tetragonal AgGaS2 by DFT (LDA) → isotropic shear modulus 23.9 GPa, isotropic Young's modulus 65.3 GPa, isotropic Poisson's ratio 0.366, elastic constant C11 104 GPa, elastic constant C12 73.5 GPa, elastic constant C13 70.1 GPa [experiment: shear modulus 19 GPa, Young's modulus 52 GPa, Poisson's ratio 0.37, C11 86.5 GPa (chalcopyrite), C12 58.4 GPa (tetragonal, single crystal, 298 K), C13 59.2 GPa (chalcopyrite, Brillouin scattering)]
NaCl-type NaI by DFT-PBEsol → isotropic shear modulus 9.17 GPa, isotropic Young's modulus 23.3 GPa, isotropic Poisson's ratio 0.272, elastic constant C11 35.9 GPa, elastic constant C12 7.6 GPa, elastic constant C13 7.6 GPa [experiment: shear modulus 8.5 GPa (cubic, 293 K, polycrystal average from single-crystal data), Young's modulus 22 GPa, Poisson's ratio 0.27 (polycrystal, 298 K), C11 30.35 GPa (NaCl type, single crystal, 298 K), C12 9.12 GPa (single crystal, 300 K)]
hexagonal LuMnO3 [P63cm, #185] by DFT-HSE06 → isotropic shear modulus 83.6 GPa, isotropic Young's modulus 216 GPa, isotropic Poisson's ratio 0.295, elastic constant C11 244 GPa, elastic constant C12 122 GPa, elastic constant C13 131 GPa
alpha-SnSe by vdW-DF2 → isotropic shear modulus 8.66 GPa, isotropic Young's modulus 22.3 GPa, isotropic Poisson's ratio 0.289, elastic constant C11 27.3 GPa, elastic constant C12 6.0 GPa, elastic constant C13 8.4 GPa [experiment: shear modulus 9.7 GPa (ultrasonic pulse echo), Young's modulus 26.4 GPa (ultrasonic pulse echo), Poisson's ratio 0.22 (α)]
CsCl-type TmCd [Pm-3m] by rev-vdW-DF2 → isotropic shear modulus 29.2 GPa, isotropic Young's modulus 76.4 GPa, isotropic Poisson's ratio 0.307, elastic constant C11 84.7 GPa, elastic constant C12 56.8 GPa, elastic constant C13 56.8 GPa
fluorapatite (Ca5(PO4)3F) by AM05 → isotropic shear modulus 39.6 GPa, isotropic Young's modulus 103 GPa, isotropic Poisson's ratio 0.295, elastic constant C11 132 GPa, elastic constant C12 37.6 GPa, elastic constant C13 64.4 GPa [experiment: shear modulus 46.4 GPa (fluorapatite, mineral, ultrasonic), Young's modulus 120 GPa (fluorapatite, mineral, ultrasonic), Poisson's ratio 0.27 (fluorapatite, isotropic polycrystal average), C11 141 GPa (fluorapatite, 298 K), C12 50 GPa (by ultrasound, on a single crystal), C13 63.11 GPa (ultrasonic)]
Er [P63/mmc, #194] by r2SCAN0 (remark: perhaps far from converged in the k-mesh) → isotropic shear modulus 39.0 GPa, isotropic Young's modulus 92.0 GPa, isotropic Poisson's ratio 0.178, elastic constant C11 102 GPa, elastic constant C12 31.7 GPa, elastic constant C13 11.7 GPa [experiment: shear modulus 29.6 GPa (low reliability), Young's modulus 70 GPa, Poisson's ratio 0.237 (298 K), C11 84.1 GPa (295 K, measured values compiled by Hearmon), C12 29.29 GPa (hcp, 300 K), C13 22.7 GPa (hcp, single crystal, 298 K)]
monoclinic As2Te3 by SCAN → isotropic shear modulus 15.1 GPa, isotropic Young's modulus 36.3 GPa, isotropic Poisson's ratio 0.206, elastic constant C11 26.7 GPa, elastic constant C12 6.4 GPa, elastic constant C13 5.8 GPa
colquiriite LiCaAlF6 by vdW-DF-cx → isotropic shear modulus 37.5 GPa, isotropic Young's modulus 95.0 GPa, isotropic Poisson's ratio 0.267, elastic constant C11 116 GPa, elastic constant C12 39.6 GPa, elastic constant C13 49.0 GPa [experiment: Young's modulus 110 GPa (single crystal)]
rock-salt NbN by DFT-HSE06 → isotropic shear modulus 153 GPa, isotropic Young's modulus 399 GPa, isotropic Poisson's ratio 0.308, elastic constant C11 769 GPa, elastic constant C12 136 GPa, elastic constant C13 136 GPa [experiment: shear modulus 165 GPa (Voigt average of elastic constants measured by neutron scattering), Young's modulus 360 GPa (cubic, 298 K), Poisson's ratio 0.26 (sound velocity), C11 608 GPa (295 K, neutron scattering), C12 134 GPa (295 K, neutron scattering)]
BGO (Bi4Ge3O12) by optB86b-vdW → isotropic shear modulus 43.0 GPa, isotropic Young's modulus 103 GPa, isotropic Poisson's ratio 0.202, elastic constant C11 120 GPa, elastic constant C12 27.1 GPa, elastic constant C13 27.1 GPa [experiment: C11 115.8 GPa (single crystal, 298 K), C12 27 GPa (single crystal, 298 K)]
spinel ZnCr2S4 [Fd-3m] by r2SCAN0 → isotropic shear modulus 50.2 GPa, isotropic Young's modulus 129 GPa, isotropic Poisson's ratio 0.287, elastic constant C11 151 GPa, elastic constant C12 75.4 GPa, elastic constant C13 75.4 GPa
rock-salt YS [Fm-3m, #225] by MS2 → isotropic shear modulus 47.1 GPa, isotropic Young's modulus 122 GPa, isotropic Poisson's ratio 0.298, elastic constant C11 250 GPa, elastic constant C12 26.3 GPa, elastic constant C13 26.3 GPa [experiment: shear modulus 48.9 GPa (from the elastic constants, on a single crystal), Young's modulus 125.5 GPa (single crystal, isotropic average of ultrasonic single-crystal elastic constants), Poisson's ratio 0.284 (NaCl type, polycrystal), C11 250 GPa, C12 20 GPa]
NaLiHSiB3O8 [P21/c] by r2SCAN0 → isotropic shear modulus 39.2 GPa, isotropic Young's modulus 96.3 GPa, isotropic Poisson's ratio 0.228, elastic constant C11 129 GPa, elastic constant C12 27.7 GPa, elastic constant C13 10.0 GPa
Ca3Ga3TaSi2O14 [P321, #150] by BEEF-vdW → isotropic shear modulus 34.8 GPa, isotropic Young's modulus 93.4 GPa, isotropic Poisson's ratio 0.341, elastic constant C11 144 GPa, elastic constant C12 65.2 GPa, elastic constant C13 67.9 GPa [experiment: C11 156.4 GPa (296 K, at constant electric field), C12 83.15 GPa (4.2 K, ultrasonic pulse-echo), C13 77.6 GPa (296 K, at constant electric field)]
BaSO4 [Pnma] by DFT (LDA) → isotropic shear modulus 18.8 GPa, isotropic Young's modulus 51.5 GPa, isotropic Poisson's ratio 0.374, elastic constant C11 113 GPa, elastic constant C12 61.7 GPa, elastic constant C13 41.7 GPa [experiment: shear modulus 23.2 GPa (barite, single crystal, 298 K, isotropic average), Young's modulus 57.8 GPa (barite, polycrystal, natural massive barite), Poisson's ratio 0.32 (barite, isotropic polycrystalline average)]
fluorite-type AuGa2 by DFT-PBEsol → isotropic shear modulus 18.9 GPa, isotropic Young's modulus 53.0 GPa, isotropic Poisson's ratio 0.399, elastic constant C11 103 GPa, elastic constant C12 79.1 GPa, elastic constant C13 79.1 GPa
Tl2Cd2(SO4)3 [P213] by r2SCAN+rVV10 → isotropic shear modulus 22.5 GPa, isotropic Young's modulus 56.9 GPa, isotropic Poisson's ratio 0.265, elastic constant C11 71.5 GPa, elastic constant C12 24.8 GPa, elastic constant C13 24.8 GPa [experiment: C11 78 GPa (I (cubic), single crystal, Brillouin scattering), C12 30.6 GPa (I (cubic), single crystal, Brillouin scattering)]
orthorhombic LaGaO3 [Pnma] by rev-vdW-DF2 → isotropic shear modulus 79.8 GPa, isotropic Young's modulus 205 GPa, isotropic Poisson's ratio 0.285, elastic constant C11 236 GPa, elastic constant C12 96.2 GPa, elastic constant C13 102 GPa
skutterudite RhSb3 by DFT-r2SCAN → isotropic shear modulus 59.8 GPa, isotropic Young's modulus 149 GPa, isotropic Poisson's ratio 0.245, elastic constant C11 194 GPa, elastic constant C12 49.3 GPa, elastic constant C13 49.3 GPa
scheelite-type CaMoO4 by PBE0 → isotropic shear modulus 38.4 GPa, isotropic Young's modulus 99.0 GPa, isotropic Poisson's ratio 0.290, elastic constant C11 142 GPa, elastic constant C12 57.4 GPa, elastic constant C13 47.3 GPa [experiment: shear modulus 39.9 GPa (powellite, single crystal, 298 K, isotropic average), Young's modulus 103 GPa, Poisson's ratio 0.291 (293 K, Hill average from single-crystal elastic constants), C11 144.7 GPa (single crystal), C12 64.8 GPa (single crystal, 293 K), C13 46.6 GPa (tetragonal, single crystal, 298 K)]
CsTi3Bi5 [P6/mmm] by rev-vdW-DF2 → isotropic shear modulus 16.8 GPa, isotropic Young's modulus 42.4 GPa, isotropic Poisson's ratio 0.258, elastic constant C11 85.7 GPa, elastic constant C12 36.4 GPa, elastic constant C13 14.2 GPa
B1 LaTe by DFT-PBEsol → isotropic shear modulus 23.4 GPa, isotropic Young's modulus 62.5 GPa, isotropic Poisson's ratio 0.333, elastic constant C11 162 GPa, elastic constant C12 12.8 GPa, elastic constant C13 12.8 GPa
TiNi austenite by vdW-DF3-opt2 → isotropic shear modulus 26.6 GPa, isotropic Young's modulus 75.8 GPa, isotropic Poisson's ratio 0.427, elastic constant C11 187 GPa, elastic constant C12 165 GPa, elastic constant C13 165 GPa [experiment: Young's modulus 83 GPa (austenite, approximate value), Poisson's ratio 0.33 (austenite), C11 180 GPa (B2), C12 150 GPa (B2); TiNi (phase not stated): shear modulus 27 GPa (parent (austenite) phase)]
rock-salt PdH by DFT-r2SCAN → isotropic shear modulus 37.3 GPa, isotropic Young's modulus 105 GPa, isotropic Poisson's ratio 0.406, elastic constant C11 209 GPa, elastic constant C33 209 GPa, elastic constant C44 63.3 GPa
chalcopyrite-type ZnSnP2 by r2SCAN+D3 → isotropic shear modulus 44.2 GPa, isotropic Young's modulus 111 GPa, isotropic Poisson's ratio 0.258, elastic constant C11 115 GPa, elastic constant C12 56.7 GPa, elastic constant C13 56.9 GPa
Tb3Fe5O12 [Ia-3d] by HSE06+D3 → isotropic shear modulus 81.3 GPa, isotropic Young's modulus 211 GPa, isotropic Poisson's ratio 0.299, elastic constant C11 287 GPa, elastic constant C12 119 GPa, elastic constant C13 119 GPa
pyrochlore Yb2Ti2O7 by r2SCANh → isotropic shear modulus 116 GPa, isotropic Young's modulus 295 GPa, isotropic Poisson's ratio 0.271, elastic constant C11 386 GPa, elastic constant C12 129 GPa, elastic constant C13 129 GPa
wolframite InTaO4 [P2/c] by vdW-DF-cx → isotropic shear modulus 70.5 GPa, isotropic Young's modulus 187 GPa, isotropic Poisson's ratio 0.325, elastic constant C11 253 GPa, elastic constant C12 151 GPa, elastic constant C13 148 GPa
wurtzite GaN [P63mc] by LAK → isotropic shear modulus 118 GPa, isotropic Young's modulus 291 GPa, isotropic Poisson's ratio 0.234, elastic constant C11 359 GPa, elastic constant C12 115 GPa, elastic constant C13 75.2 GPa [experiment: shear modulus 123 GPa (isotropic average of measured elastic constants), Young's modulus 287 GPa (wurtzite), Poisson's ratio 0.183 (298 K), C11 390 GPa (298 K), C12 145 GPa (wurtzite), C13 108 GPa (wurtzite)]
BaMnF4 [Cmc21, #36] by DFT-r2SCAN → isotropic shear modulus 23.3 GPa, isotropic Young's modulus 61.5 GPa, isotropic Poisson's ratio 0.322, elastic constant C11 140 GPa, elastic constant C12 40.8 GPa, elastic constant C13 59.7 GPa
NbFeSb [F-43m, #216] by DFT-PBEsol → isotropic shear modulus 87.4 GPa, isotropic Young's modulus 226 GPa, isotropic Poisson's ratio 0.294, elastic constant C11 341 GPa, elastic constant C12 104 GPa, elastic constant C13 104 GPa